DFT results

Si4C in I41/amd, no. 141
functional: GFN1-xTB (tight binding)
density of states within about 0.4 eV of the Fermi level: 0.127 states/eV per atom

Mg2Pb3S4Se in R-3m, no. 166
functional: HSEsol
calculated smallest direct gap: 1.442 eV

CaGe2P2 in C2/m, no. 12
functional: HSE06 hybrid DFT
calculated band gap: 0.00 eV

Cu2MgZnP4O14 in C2, no. 5
functional: DFT (PBEsol)
volume: 10.8 Å³/atom

Mg2Ga in R32, (10-10) surface, 7.7 Å film
functional: AM05
density of states within about 0.2 eV of the Fermi level: 0.359 states/eV per atom

MgZn6O7 in Cm, no. 8, neutral vacancy on the O sublattice (site 2 of 7), 28-atom simulation cell, with respect to the elemental phases
functional: mBEEF
remark: doubtful: it includes the strain energy of another functional's geometry
formation energy: 4.69 eV

HfTa5C6 in P-3m1, Zr substituting for Hf, 1 in 4
functional: r2SCAN+SOC
remark: doubtful: it includes the strain energy of another functional's geometry
substitution energy: 0.16 eV

MgNi6In5 in C2/m, (100) surface, 6.5 Å film
functional: r2SCAN meta-GGA
work function: 4.56 eV

MoReS2Te2 in P3m1
functional: DFT-LDA
density of states within about 0.4 eV of the Fermi level: 0.492 states/eV per atom

RbHg2F5 in Immm
functional: DFT-LDA
calculated widest gap near the Fermi level: 1.520 eV
calculated gap between filled and empty levels: 1.520 eV

TiRh2Al3 in P4/mmm
functional: PET-OMAD-S (machine-learned potential)
formation energy: -0.84 eV/atom

Pt7Ge in Fm-3m, neutral Pt vacancy (next to 12 Pt), 32-atom cell
functional: HSE06 hybrid DFT
density of states within about 0.4 eV of the Fermi level: 0.684 states/eV per atom

Ca2NiC2 in P-3m1, no. 164, neutral vacancy on the C sublattice, 30-atom supercell
functional: r2SCAN meta-GGA
density of states within about 0.4 eV of the Fermi level: 0.503 states/eV per atom

MoPt2 in Cmmm, no. 65
functional: PET-OMat-S (machine-learned potential)
volume: 15.6 Å³/atom
lab value: MoPt2 (Immm): volume 14.77 Å³/atom (diffraction)

CsBe2I5 in C2, no. 5, substitutional Te on the I site (site 1 of 3), site fraction 1/20
functional: DFT (PBEsol)
calculated widest gap near the Fermi level: 3.144 eV
calculated gap between filled and empty levels: 0.300 eV

La2RhAs2 in P63/mmc, (11-20) surface, 6.4 Å film
functional: PET-MAD-S 1.6 (machine-learned potential)
surface energy: 1.17 J/m2

M'-yttrium orthotantalate in P2/c, no. 13, substitutional Sc on the Ta site, site fraction 1/4
functional: DFT (PBEsol)
net spin moment of the cell: 2 μB
largest spin moment on one atom: 0.517 μB

CoB2SnO6 in R-3, no. 148, substitutional Bi on the Sn site, site fraction 1/4
functional: DFT (PBEsol)
net spin moment of the cell: 13 μB
largest spin moment on one atom: 2.651 μB

AcHgO6I in P312, no. 149, neutral F in an interstitial position, 27-atom supercell
functional: TASK
remark: doubtful
net spin moment of the cell: 0.018 μB
largest spin moment on one atom: 0.010 μB

FePt2 in I4/mmm, no. 139, (001) surface plane, thickness t = 22.6 Å
functional: MS-B86bl
density of states within about 0.2 eV of the Fermi level: 0.653 states/eV per atom
spin polarisation near the Fermi level: -30.10 %
largest spin moment on one atom: 3.191 μB

CoCl3 in C2/m, sheet, 2 layers
functional: HISS
ionization energy: 8.87 eV

Ba2CuO3 in Immm, no. 71, substitutional Sn on the Cu site, site fraction 1/5
functional: r2SCAN meta-GGA
density of states within about 0.4 eV of the Fermi level: 0.141 states/eV per atom

Cu6Zn in R-3, (10-11) surface, 4.2 Å film
functional: DFT (PBEsol)
density of states within about 0.2 eV of the Fermi level: 0.332 states/eV per atom

CrAlSe3 in P21/m, no. 11, nanosheet, 1-layer-thick film
functional: PBEsol+DMFT
largest lasting moment of a d shell in the paramagnet: 3.247 μB
largest instantaneous moment of a d shell: 3.442 μB

MgSnSi2O6 in C2/c, no. 15
functional: DFT (PBEsol)
formation energy: -2.48 eV/atom

Nb3Si2 in P4/mbm, no. 127, substitutional Re on the Si site, site fraction 1/12
functional: DFT (PBEsol)
substitution energy: 2.59 eV

V9W in P21/m, no. 11, (100) surface plane, thickness t = 14.0 Å
functional: HSE03
calculated band gap: 0.00 eV

K2MgZrSe2S2 in P2/m, no. 10
functional: r2SCAN meta-GGA
hole mass (harmonic mean over directions): 0.717 m_e
shear modulus (Hill average): 28.08 GPa
Young's modulus (Hill average): 70.11 GPa
energy of mixing from K2MgZrS4 and K2MgZrSe4 in the P2/m structure: 4.079 meV/atom
Poisson's ratio (Hill average): 0.248
longitudinal speed of sound in a polycrystal: 4.899 km/s

Y6P5As in C2/m, (010) surface, 6.0 Å film
functional: HSE06 hybrid DFT
work function: 3.82 eV

KTaO3 in Pm-3m, W substituting for K, 1 in 8
functional: WC
remark: doubtful: the moment doesn't fit the electron count, so bands are partly filled on this k-mesh
net spin moment of the cell: 3.798 μB
largest spin moment on one atom: 2.547 μB

MoRu2Al, (110) film, about 8 Å thick, with Co for the outermost Ru
functional: r2SCAN meta-GGA
density of states within about 0.2 eV of the Fermi level: 0.709 states/eV per atom
spin polarisation near the Fermi level: -28.95 %
largest spin moment on one atom: 1.513 μB

Mg2CuPt11Ga2 in I4mm, no. 107, middle dopant–dopant configuration
functional: HSE06 hybrid DFT
density of states within about 0.4 eV of the Fermi level: 0.502 states/eV per atom